DFT results

compound  space group  case  expt.  method  remark  result
HfTi2W3N6  P3m1  +1% biaxial strain in the (0001) plane  -  PBEsol  -  near-Fermi-level density of states (DOS, window half-width ≈ 0.4 eV) 0.384 states/eV per atom; strain energy per atom 3.800 meV atom⁻¹; mean in-plane normal stress in the tension-positive convention 6.173 GPa
hexagonal CuTe (cupric telluride)  P6_3/mmc, hexagonal  2.5 GPa  -  RPBE  -  near-Fermi-level density of states (DOS, window half-width ≈ 0.4 eV) 0.323 states/eV per atom
monoclinic Ni4Pd2Co3Fe3  Cm, monoclinic  uniaxial strain ∥ [100]: +3.6%, transverse dimensions constant  -  PBEsol  -  near-Fermi-level density of states (DOS, window half-width ≈ 0.4 eV) 1.142 states/eV per atom; spin polarization near EF -62.86 %; maximum spin magnetic moment on a single atom 2.648 μ_B; strain energy per atom 14.20 meV atom⁻¹; uniaxial stress (+ tensile, − compressive) 10.71 GPa
W3Mo5N8  P-6m2  at 8 GPa  -  r²SCAN+rVV10  -  near-Fermi-level density of states (DOS, window half-width ≈ 0.4 eV) 0.352 states/eV per atom
tetragonal CoCdO2  P-4m2, tetragonal  under uniaxial strain of +1% in the [110] direction  -  LAK  doubtful  near-Fermi-level density of states (DOS, window half-width ≈ 0.4 eV) 0.195 states/eV per atom
monoclinic Al5BN3P3  Cm, monoclinic  6 GPa  -  PBEsol  -  near-Fermi-level density of states (DOS, window half-width ≈ 0.4 eV) 0.087 states/eV per atom
trigonal Bi2Se  P-3m1, trigonal  +2.4% (10-10) biaxial strain, out-of-plane dimension fixed  -  PBEsol  doubtful  near-Fermi-level density of states (DOS, window half-width ≈ 0.4 eV) 0.451 states/eV per atom
trigonal ReMo3S5Se3  P3m1, trigonal  +1.6% (0001) biaxial strain  -  LDA  doubtful  near-Fermi-level density of states (DOS, window half-width ≈ 0.4 eV) 0.248 states/eV per atom
orthorhombic Ti3ZrN4  Cmmm, orthorhombic  uniaxial strain ∥ [100]: +3%, transverse dimensions constant  -  PBE  -  near-Fermi-level density of states (DOS, window half-width ≈ 0.4 eV) 0.425 states/eV per atom; strain energy per atom 12.72 meV atom⁻¹; uniaxial stress (+ tensile, − compressive) 12.84 GPa
Cs2HgGeBr6  P4/mmm  -3% biaxial strain in the (001) plane  -  LDA  -  near-Fermi-level density of states (DOS, window half-width ≈ 0.4 eV) 0.078 states/eV per atom
WRe3O12  Pmm2  -  -  WC  doubtful  near-Fermi-level density of states (DOS, window half-width ≈ 0.4 eV) 0.352 states/eV per atom
orthorhombic NbIr2RuO8  Imm2, orthorhombic  sheared by +4.5% between the [100] and [010] axes  -  r2SCAN  -  near-Fermi-level density of states (DOS, window half-width ≈ 0.4 eV) 0.390 states/eV per atom
orthorhombic ReMoNb2S8  Pmm2, orthorhombic  under uniaxial strain of +1.6% in the [100] direction  -  LDA  -  near-Fermi-level density of states (DOS, window half-width ≈ 0.4 eV) 0.246 states/eV per atom
orthorhombic In10Rh2ZrCa  Pmmm, orthorhombic  uniaxial strain ∥ [001]: -3.6%, transverse dimensions constant  -  PBE  -  near-Fermi-level density of states (DOS, window half-width ≈ 0.4 eV) 0.395 states/eV per atom; strain energy per atom 11.48 meV atom⁻¹; uniaxial stress (+ tensile, − compressive) -4.656 GPa
rubidium-intercalated graphite (RbC8)  -  uniaxial strain ∥ [010]: +2.4%, transverse dimensions constant  -  revPBE  doubtful  near-Fermi-level density of states (DOS, window half-width ≈ 0.4 eV) 0.184 states/eV per atom
tetragonal In2Ni9Nb  P4/mmm, tetragonal  with the lattice vectors of NbNi9Al2  -  PBEsol  doubtful  near-Fermi-level density of states (DOS, window half-width ≈ 0.4 eV) 0.496 states/eV per atom
rhombohedral WLi8O6  R-3, rhombohedral  -3% (0001) biaxial strain  -  r2SCAN  doubtful  near-Fermi-level density of states (DOS, window half-width ≈ 0.4 eV) 0.421 states/eV per atom
tetragonal FeO (iron monoxide)  I-4m2, tetragonal  1.5 GPa  FeO (Fm-3m): ordered moment = 4.03 μB (for Fe, for the composition Fe₀.₉₉O, at 8 K, by neutron diffraction, on a powder)  revPBE  -  near-Fermi-level density of states (DOS, window half-width ≈ 0.4 eV) 1.130 states/eV per atom; maximum spin magnetic moment on a single atom 2.866 μ_B
orthorhombic GaIn3Y2N6  Pmm2, orthorhombic  4 GPa  -  PBEsol  -  near-Fermi-level density of states (DOS, window half-width ≈ 0.4 eV) 0.046 states/eV per atom
TaNbP2  P-6m2  -  -  PBEsol  -  near-Fermi-level density of states (DOS, window half-width ≈ 0.4 eV) 0.233 states/eV per atom
trigonal Zr2TiY  P3m1, trigonal  -1.5% (0001) biaxial strain, out-of-plane dimension fixed  -  r2SCAN  -  near-Fermi-level density of states (DOS, window half-width ≈ 0.4 eV) 1.125 states/eV per atom
orthorhombic Bi2La  Cmce, orthorhombic  -  -  PBEsol  doubtful  near-Fermi-level density of states (DOS, window half-width ≈ 0.4 eV) 0.452 states/eV per atom
rhombohedral Tc2Sr3O8  R-3m, rhombohedral  with the lattice vectors of Sr3Mn2O8  -  r2SCAN  -  near-Fermi-level density of states (DOS, window half-width ≈ 0.4 eV) 0.727 states/eV per atom
orthorhombic RuPbO4  Cmmm, orthorhombic  -  -  PBE  -  near-Fermi-level density of states (DOS, window half-width ≈ 0.4 eV) 0.394 states/eV per atom; maximum spin magnetic moment on a single atom 1.362 μ_B